{"formula": "HfAlSe", "sg": "P4/nmm", "xc": "MACE-MPA-0 (machine-learned potential)", "cell volume per atom [A^3/atom]": 19}
{"formula": "B2AsN", "sg": "P-4m2, no. 115", "case": "+1% (001) biaxial strain", "xc": "hybrid DFT (HSE06)", "lattice parameter along the a axis [Å]": 3.001, "c-axis length [Å]": 4.247, "D_calc [g/cc]": 4.800, "average nearest-neighbour interatomic distance [Å]": 1.783, "shortest B–X distance (X in the first shell) [Å]": 1.718, "d_max from B to its first coordination shell [Å]": 1.718}
{"formula": "Cr3VS6", "sg": "R-3, no. 148", "xc": "DFT (r2SCAN)", "remark": "not the ground state", "magnetization M [Bohr magnetons per atom]": 1.1, "measured": "V0.25Cr0.75S1.5 (alloy, R-3): saturation moment per atom 0.092 μB (5 K, SQUID)"}
{"formula": "In4NiCuAg6", "sg": "Cm, no. 8", "xc": "DFT (PBEsol)", "computed electronic band gap [eV]": 0.0}
{"formula": "RuSrTeO6", "sg": "P312, no. 149", "case": "ε_[0001] = -0.8%, uniaxial", "xc": "DFT-LDA", "largest local spin magnetic moment μ_spin [Bohr magnetons]": 1.399}
{"formula": "silicon (Si)", "sg": "Ia-3, no. 206", "case": "under an applied pressure of 2 GPa", "xc": "DFT (r2SCAN)", "cell volume per atom [A^3/atom]": 18, "measured": "Si (Ia-3) at ambient pressure: volume 18.26 Å³/atom (diffraction)"}
{"formula": "Cu4Ca4SbAs3", "sg": "I4mm, no. 107", "case": "under an applied pressure of 5 GPa", "xc": "DFT (PBEsol)", "electronic density of states near the Fermi level (within about 0.4 eV) [states/eV per atom]": 0.140}
{"formula": "chalcopyrite magnesium germanium arsenide", "xc": "PET-OMAD-S (machine-learned potential)", "cell volume per atom [A^3/atom]": 25}
{"formula": "HfZnN2", "sg": "I41/amd, no. 141", "xc": "AM05", "average electron effective mass [m0]": 0.37}
{"formula": "ZnRu2Ce2", "sg": "Immm, no. 71", "case": "at the lattice parameters of La2Ru2Zn", "xc": "LDA (VWN)", "electronic density of states near the Fermi level (within about 0.2 eV) [states/eV per atom]": 1.902}
{"formula": "ZrHf2C", "sg": "C2/m, no. 12", "xc": "DFT (r2SCAN)", "electronic density of states near the Fermi level (within about 0.4 eV) [states/eV per atom]": 0.777, "ω_max(Γ) of the simulation cell [cm-1]": 589.4, "Zr3C–Hf3C mixing energy (Immm endmembers as reference) [meV/atom]": 14.43}
{"formula": "NbTiSr2O6", "sg": "I4/m, no. 87", "xc": "BLYP", "electronic density of states near the Fermi level (within about 0.2 eV) [states/eV per atom]": 0.224}
{"formula": "FeNi4", "sg": "Immm", "case": "+1.5% biaxial strain in the (100) plane", "xc": "EAM (force field)", "cell volume per atom [A^3/atom]": 11}
{"formula": "RhHf2", "sg": "I4/mcm, no. 140", "xc": "DFT (r2SCAN)", "cell volume per atom [A^3/atom]": 19}
{"formula": "CuNa4RbO2Se", "sg": "P4/mmm, no. 123", "xc": "MACE-MPA-0 (machine-learned potential)", "cell volume per atom [A^3/atom]": 23}
{"formula": "Y2TeS", "sg": "R3m, no. 160", "xc": "DFT (PBEsol)", "mean carrier speed at the Fermi energy [10⁵ m/s]": 3.302, "Hill shear modulus [GPa]": 50.08, "E_Hill [GPa]": 125.2, "elastic tensor component C11 [GPa]": 133.3, "elastic tensor component C12 [GPa]": 45.43, "elastic tensor component C13 [GPa]": 62.75}
{"formula": "MoHf2C3", "sg": "P-3m1, no. 164", "xc": "OFR2", "electronic density of states near the Fermi level (within about 0.2 eV) [states/eV per atom]": 0.228}
{"formula": "TaHfN", "sg": "P3m1, no. 156", "case": "at the lattice parameters of HfZrN", "xc": "hybrid DFT (HSE06)", "electronic density of states near the Fermi level (within about 0.2 eV) [states/eV per atom]": 0.216, "mean carrier speed at the Fermi energy [10⁵ m/s]": 4.817}
{"formula": "In2CuSnAu2", "sg": "P-4m2, no. 115", "xc": "DFT (PBEsol)", "lowest zone-center optical phonon frequency (negative if imaginary) [cm-1]": 34.37}
{"formula": "Ga2Se2Te", "sg": "I41md, no. 109", "xc": "DFT (r2SCAN)", "average high-frequency dielectric constant": 6.251, "n∞ (orientational average)": 2.500, "birefringence (ne − no)": -0.095}
{"formula": "InGa2Al3As6", "sg": "P3m1", "case": "+1.5% biaxial strain in the (0001) plane", "xc": "PBEsol+D3(BJ)", "computed electronic band gap [eV]": 0.4}
{"formula": "Cu3MnNi4", "sg": "Fmm2, no. 42", "xc": "DFT-LDA", "magnetization M [Bohr magnetons per atom]": 0.6}
{"formula": "AuPt2Y2", "sg": "Immm, no. 71", "xc": "DFT (PBEsol)", "remark": "without LO-TO splitting", "highest optical phonon frequency at Γ [cm-1]": 193}
{"formula": "Al2GaP3", "sg": "Immm, no. 71", "case": "at the lattice parameters of GaAl2As3", "xc": "WC", "electronic density of states near the Fermi level (within about 0.2 eV) [states/eV per atom]": 0.513}
{"formula": "GaYCO", "sg": "R-3m, no. 166", "case": "ε_[1-100] = -1.5%, uniaxial", "xc": "DFT (r2SCAN)", "remark": "without LO-TO splitting", "highest optical phonon frequency at Γ [cm-1]": 666}
{"formula": "FeSi-type RuGe", "xc": "hybrid DFT (HSE06)", "computed direct band gap [eV]": 0.723, "measured": "band gap 0.15 eV (B20 cubic, ceramic, electrical resistivity)"}
{"formula": "dimolybdenum carbide (Mo2C)", "sg": "P-3m1, no. 164", "case": "at the lattice parameters of Ta2C", "xc": "DFT (PBEsol)", "basal-plane ρλ [10⁻¹⁶ Ω m²]": 9.142, "(ρλ)_c [10⁻¹⁶ Ω m²]": 6.362}
{"formula": "AlMg2AgSe4", "sg": "I-42m, no. 121", "xc": "DFT (PBEsol)", "computed direct band gap [eV]": 1.733}
{"formula": "TaCa2KO5", "sg": "Immm, no. 71", "xc": "hybrid DFT (HSE06)", "cell volume per atom [A^3/atom]": 14}
{"formula": "Sn2PtBaSi", "sg": "I4mm, no. 107", "xc": "HISS", "electronic density of states near the Fermi level (within about 0.2 eV) [states/eV per atom]": 0.241}
{"formula": "Sn2ZnHgSb4", "sg": "I-4, no. 82", "xc": "DFT (PBEsol)", "cell volume per atom [A^3/atom]": 33}
{"formula": "Ag2MgBa3", "sg": "P4/mmm, no. 123", "xc": "hybrid DFT (HSE06)", "bulk elastic modulus [GPa]": 19}